Simulation summary

LDA gives platinum monosilicide (#194) a volume of 16 Å³/atom. Experimentally, PtSi (Pnma) has a volume of 14.95 Å³/atom (diffraction).
PET-OMAD-S (machine-learned potential) gives Cu2 Mg1 S4 Sn1 (#82) a volume of 20 Å³/atom.
PBE+D3(BJ) predicts that As1 B4 Ga2 N5 (#156) has a volume of 11 Å³/atom.
PBE predicts that In2 N4 Sc1 Y1 (#139) has a volume of 13 Å³/atom.
PBE+D3(BJ) gives HfTiS2Se2 (P3m1) a volume of 21 Å³/atom.
PBEsol gives ordered Cd0.25Hg0.75Te (#8) a volume of 35 Å³/atom.
GFN1-xTB (tight binding) gives ordered InAs0.5P0.5 (#115) ((001) in-plane biaxial strain of +1.2%) a volume of 27 Å³/atom.
PBEsol predicts that Al2 Ga1 In1 N6 Sc2 (#1) has a volume of 10 Å³/atom.
LDA predicts that ordered Sr0.5Ca0.5O (#166) has a volume of 15 Å³/atom.
PBE gives Cu3 Ni2 (#12) ((001) in-plane biaxial strain of -1.2%) a volume of 11 Å³/atom.
PBE gives Hf1 O5 W1 (#6) ((100) in-plane biaxial strain of +3%) a volume of 15 Å³/atom.
PET-OMat-S (machine-learned potential) gives Co2 La3 (#148) a volume of 25 Å³/atom.
PBE gives ordered Hg0.5Zn0.5Te (#156) ((0001) in-plane biaxial strain of +0.75%) a volume of 33 Å³/atom.
PBE gives Dy1 Mn4 Si2 (#136) a volume of 14 Å³/atom.
PBE+D3(BJ) predicts that WMoS4 (P-6m2) (at 0.5 GPa) has a volume of 17 Å³/atom.
r²SCAN+rVV10 predicts that ordered Sn0.5Ge0.5Se0.5Te0.5 (#26) ((100) in-plane biaxial strain of +1%) has a volume of 28 Å³/atom.